{"formula": "cesium palladium carbide Cs₂PdC₂", "sg": "P-3m1, no. 164", "xc": "DFT (PBE)", "mean electronic relative permittivity": 5.332, "long-wavelength refractive index (mean over directions)": 2.309}
{"formula": "zirconium cobalt bismuth antimonide Zr₄Co₄BiSb₃", "sg": "P-43m, no. 215", "xc": "DFT (PBE)", "remark": "doubtful", "mean electronic relative permittivity": 19.14, "long-wavelength refractive index (mean over directions)": 4.375}
{"formula": "GePN3", "sg": "Amm2", "xc": "DFT (PBE)", "remark": "doubtful", "mean electronic relative permittivity": 4.906, "long-wavelength refractive index (mean over directions)": 2.215}
{"formula": "hafnium tin oxide HfSn₃O₈", "sg": "Pmmm, no. 47", "case": "+3% (010) biaxial strain", "xc": "DFT (PBEsol)", "remark": "doubtful", "mean electronic relative permittivity": 4.866, "long-wavelength refractive index (mean over directions)": 2.206}
{"formula": "Ba₂CaWO₆ (barium calcium tungstate)", "sg": "I4/m, no. 87", "xc": "PBE+U", "mean electronic relative permittivity": 4.476, "long-wavelength refractive index (mean over directions)": 2.116, "birefringence (extraordinary less ordinary index)": 0.016}
{"formula": "Ta₂O₅ (tantala)", "sg": "Cmmm, no. 65", "case": "under uniaxial strain of +1% in the [010] direction", "measured": "unstrained Ta2O5 (phase not stated): electronic permittivity 4.84 (from refractive index squared), refractive index 2.24 (single crystal, at 514.5 nm)", "xc": "DFT (PBE)", "mean electronic relative permittivity": 5.446, "long-wavelength refractive index (mean over directions)": 2.334}
{"formula": "gallium aluminum arsenide GaAl₂As₃", "sg": "P3m1, no. 156", "case": "under uniaxial strain of -1.6% in the [1-100] direction", "xc": "DFT (PBEsol)", "remark": "doubtful", "mean electronic relative permittivity": 10.89, "long-wavelength refractive index (mean over directions)": 3.300}
{"formula": "Sb₂S₃ (antimony sulfide)", "sg": "Pnma, no. 62", "measured": "electronic permittivity 9.5 (along c, 320 K, infrared reflectance), refractive index 4.49 (stibnite, at 589.3 nm, lower of two directional values)", "xc": "PBE+D3(BJ)", "remark": "doubtful", "mean electronic relative permittivity": 15.00, "long-wavelength refractive index (mean over directions)": 3.873}
{"formula": "zinc blende ZnSe", "sg": "F-43m, no. 216", "case": "+3.6% (001) biaxial strain", "measured": "unstrained ZnSe (F-43m): refractive index 2.42 (mid-infrared); unstrained ZnSe (cubic, F-43m): electronic permittivity 5.9", "xc": "DFT (PBEsol)", "remark": "doubtful", "mean electronic relative permittivity": 7.688, "long-wavelength refractive index (mean over directions)": 2.773}
{"formula": "ordered Ba₀.₅Sr₀.₅Hf₀.₅Ti₀.₅O₃", "sg": "Pmm2, no. 25", "case": "-1.5% (001) biaxial strain", "xc": "DFT (LDA)", "mean electronic relative permittivity": 5.133, "long-wavelength refractive index (mean over directions)": 2.266}
{"formula": "hafnium tin oxide HfSnO₄", "sg": "I4₁/amd, no. 141", "xc": "PBE+D3(BJ)-ATM", "mean electronic relative permittivity": 4.929, "long-wavelength refractive index (mean over directions)": 2.220, "birefringence (extraordinary less ordinary index)": 0.231}
{"formula": "InBN₂", "sg": "P3m1, no. 156", "xc": "DFT (LDA)", "remark": "doubtful", "mean electronic relative permittivity": 7.676, "long-wavelength refractive index (mean over directions)": 2.771}
{"formula": "ordered Cd₀.₅Zn₀.₅S₀.₇₅Se₀.₂₅", "sg": "P3m1, no. 156", "xc": "DFT (PBE)", "remark": "doubtful", "mean electronic relative permittivity": 6.443, "long-wavelength refractive index (mean over directions)": 2.538}
{"formula": "thallium scandium sulfide TlScS₂", "sg": "P6₃/mmc, no. 194", "case": "+2% (0001) biaxial strain", "xc": "DFT (r2SCAN)", "mean electronic relative permittivity": 7.976, "long-wavelength refractive index (mean over directions)": 2.824}
{"formula": "tetragonal PbTiO3", "sg": "P4mm", "case": "-1% biaxial strain in the (001) plane", "measured": "unstrained PbTiO3 (P4mm): electronic permittivity 7 (300 K), refractive index 2.6977 (at 589 nm)", "xc": "DFT (PBEsol)", "mean electronic relative permittivity": 6.203, "long-wavelength refractive index (mean over directions)": 2.491, "birefringence (extraordinary less ordinary index)": -0.050}
{"formula": "Zn₃SSe₂", "sg": "P3m1, no. 156", "xc": "DFT (PBE)", "remark": "doubtful", "mean electronic relative permittivity": 6.887, "long-wavelength refractive index (mean over directions)": 2.624}
{"formula": "SrTiO₃ (STO)", "sg": "P4mm, no. 99", "measured": "SrTiO3 (Pm-3m): electronic permittivity 6.1 (from refractive index squared)", "xc": "DFT (PBEsol)", "mean electronic relative permittivity": 6.260}
{"formula": "alpha-cristobalite-like carbon dioxide", "case": "-3.6% (001) biaxial strain", "measured": "unstrained CO2 (solid, Pa-3): refractive index 1.41 (at 589 nm)", "xc": "DFT (LDA)", "mean electronic relative permittivity": 3.342, "long-wavelength refractive index (mean over directions)": 1.828, "birefringence (extraordinary less ordinary index)": 0.047}
{"formula": "hexagonal lanthana", "case": "-3% (0001) biaxial strain", "measured": "unstrained La2O3 (P-3m1): electronic permittivity 4 (refractive index squared)", "xc": "DFT (PBE)", "mean electronic relative permittivity": 4.769}
{"formula": "MgB2Cl8", "sg": "P-3m1", "xc": "PBEsol+D3(BJ)", "mean electronic relative permittivity": 2.898, "long-wavelength refractive index (mean over directions)": 1.702, "birefringence (extraordinary less ordinary index)": -0.047}
{"formula": "wurtzite boron nitride", "measured": "BN (cubic): electronic permittivity 4.5 (polycrystal, 298 K, hot-pressed compact of crystallites, infrared reflectivity oscillator analysis); BN (hexagonal layered (hBN), P63/mmc): size of the birefringence 0.9 (single crystal, at 250 nm, optically negative, imaging spectroscopic ellipsometry); BN (zincblende, F-43m): refractive index 2.117 (visible range)", "xc": "DFT (LDA)", "mean electronic relative permittivity": 4.593, "long-wavelength refractive index (mean over directions)": 2.143, "birefringence (extraordinary less ordinary index)": 0.036}
{"formula": "Ga2Al3As5", "sg": "I-4m2", "case": "-0.8% biaxial strain in the (001) plane", "xc": "DFT (PBE)", "remark": "doubtful", "mean electronic relative permittivity": 11.35, "long-wavelength refractive index (mean over directions)": 3.369}
{"formula": "Al3P2As", "sg": "Pmm2", "xc": "DFT (PBE)", "mean electronic relative permittivity": 8.580}
{"formula": "HfO2", "sg": "P42/nmc", "case": "+1.5% biaxial strain in the (001) plane", "measured": "unstrained HfO2 (phase not stated): electronic permittivity 4 (refractive index squared)", "xc": "DFT (PBE)", "mean electronic relative permittivity": 5.046}
{"formula": "t-zirconium dioxide", "measured": "electronic permittivity 4.9 (tetragonal, average over directions); ZrO2 (baddeleyite, P21/c): size of the birefringence 0.07 (single crystal, at 589 nm); ZrO2 (tetragonal, P42/nmc): refractive index 2.05 (film, visible region, approximate)", "xc": "DFT (PBE)", "mean electronic relative permittivity": 5.520, "long-wavelength refractive index (mean over directions)": 2.349, "birefringence (extraordinary less ordinary index)": -0.127}
{"formula": "ordered In₀.₅Al₀.₅P₀.₅As₀.₅", "sg": "P3m1, no. 156", "xc": "DFT (PBEsol)", "remark": "doubtful", "mean electronic relative permittivity": 10.20}
{"formula": "ordered YSc₀.₅Ga₀.₅N₂", "sg": "Cm, no. 8", "xc": "DFT (PBEsol)", "remark": "doubtful", "mean electronic relative permittivity": 9.600, "long-wavelength refractive index (mean over directions)": 3.098}
{"formula": "CdSe (cadmium selenide)", "sg": "P6₃mc, no. 186", "case": "using the CdS cell parameters", "measured": "unstrained CdSe (P63mc): refractive index 2.42 (wavelength above 8 um); unstrained CdSe (wurtzite, P63mc): electronic permittivity 5.98 (directional average)", "xc": "DFT (PBEsol)", "remark": "doubtful", "mean electronic relative permittivity": 7.513, "long-wavelength refractive index (mean over directions)": 2.741}
{"formula": "Ga2SeS", "sg": "P63mc", "case": "-1% uniaxial strain along [1-100]", "measured": "unstrained Ga2SeS (alloy, P63/mmc): electronic permittivity 6.21 (single-oscillator fit of optical refractive index)", "xc": "PBE+D3(BJ)", "remark": "doubtful", "mean electronic relative permittivity": 7.163, "long-wavelength refractive index (mean over directions)": 2.676}
{"formula": "Mo2Se3Te", "sg": "P3m1", "case": "+0.5% biaxial strain in the (0001) plane", "xc": "PBE+D3(BJ)", "remark": "doubtful", "mean electronic relative permittivity": 15.65, "long-wavelength refractive index (mean over directions)": 3.957}
{"formula": "KAgCl₂ (potassium dichloroargentate)", "sg": "Cm, no. 8", "xc": "DFT (PBEsol)", "mean electronic relative permittivity": 2.827, "long-wavelength refractive index (mean over directions)": 1.681}
{"formula": "ordered W₀.₅Mo₀.₅SSe", "sg": "P-6m2, no. 187", "xc": "r²SCAN+D3(BJ)", "remark": "doubtful", "mean electronic relative permittivity": 12.10}